DFT results

Crystal	Space group	System	Functional	Volume [Å³ per atom]	observed
zinc-blende ZnTe	-	-	PET-MAD-S 1.6 (machine-learned potential)	29	volume 28.22 Å³/atom (diffraction)
indium gallium aluminum nitride InGaAl2N4	Cm, monoclinic	+2% biaxial strain in the (001) plane	SevenNet-0 (machine-learned potential)	13	-
strontium zirconium ruthenium oxide Sr2ZrRuO6	I4/m, tetragonal	+0.8% uniaxial strain along [001]	PBEsol	13	-
Ga2AlSbAs2	Cm	-2% biaxial strain in the (001) plane	r²SCAN	24	-
potassium sodium gold oxide KNa2AuO2	Imm2, orthorhombic	-	vdW-DF-C09	20	KNa2AuO2 (Pnnm): volume 18.71 Å³/atom (diffraction)
Mo3TiCN3	P3m1, trigonal	-0.75% biaxial strain in the (11-20) plane	PBE	10	-
indium gallium phosphide In2GaP3	P3m1, trigonal	-	PET-OMat-S (machine-learned potential)	25	-
Ti2SSe3	P3m1, trigonal	-	PBE+D3(BJ)	20	-
LiAg3Rh2O6	C2/m	+3% uniaxial strain along [001]	PBE	13	-
tungsten molybdenum oxide WMoO6	P21/m, monoclinic	+1% biaxial strain in the (001) plane	PBE	15	-
intermetallic Zr2Ag	I4/mmm, tetragonal	at 4.5 GPa	PET-OMAD-S (machine-learned potential)	20	Zr2Ag (I4/mmm) at ambient pressure: volume 21.08 Å³/atom (diffraction)
intermetallic HfLi	P-6m2, hexagonal	-	PBE	21	-
TiZrHfGeO8	I-4, tetragonal	+0.75% uniaxial strain along [001]	PBEsol	11	-
magnesium palladium telluride MgPdTe4	P21/c, monoclinic	-1% biaxial strain in the (010) plane	PBE	28	-
t-Se	-	-1% uniaxial strain along [11-20]	r²SCAN+D3(BJ)	27	unstrained Se (P3121): volume 26.10 Å³/atom (diffraction)
In2GeSiO7	Cm, monoclinic	+1% biaxial strain in the (001) plane	PBEsol	13	-
Hf2NbN3	Cmmm	-	PBEsol	11	-
cubic pyrochlore Sc2Ge2O7	-	+0.8% biaxial strain in the (111) plane	PBEsol	10	-
HfSi3CGe3	Pmm2, orthorhombic	-1% biaxial strain in the (100) plane	PET-MAD-S 1.6 (machine-learned potential)	19	-
barium magnesium bismuth antimonide BaMgBi2Sb2	Cm, monoclinic	-	PBE	34	-
TiTaSe2Te2	P-6m2	-	r²SCAN+rVV10	25	-
intermetallic TlInBi2	P4/mmm, tetragonal	-	SCAN	30	-
Ba2TiSnO6	Amm2	-	PBE	14	-
CoPtNi2	Pmm2	-	SevenNet-0 (machine-learned potential)	12	-
full-Heusler AlFe2Nb	Fm-3m, cubic	-	r²SCAN	13	-
In2AsSb	R3m, rhombohedral	-	LDA	31	-
magnesium cadmium zinc selenide Mg2CdZn5Se8	R3m, rhombohedral	-	PBE	25	-
tin germanide Sn5Ge11	P3m1, trigonal	-	PBEsol	26	-
cubic perovskite ZrBaO3	-	+0.8% biaxial strain in the (110) plane	PBE	15	unstrained ZrBaO3 (Pm-3m): volume 14.73 Å³/atom (diffraction)
rock-salt GeS	-	at 15 GPa	PBE	17	GeS (Pnma) at ambient pressure: volume 20.48 Å³/atom (diffraction)
hexagonal Gd2O3	P-3m1, trigonal	+1% biaxial strain in the (0001) plane	SevenNet-l3i5 (machine-learned potential)	15	unstrained Gd2O3 (Ia-3): volume 15.70 Å³/atom (diffraction)
gallium aluminum arsenide Ga3AlAs4	P3m1, trigonal	at 1 GPa	PBE	24	-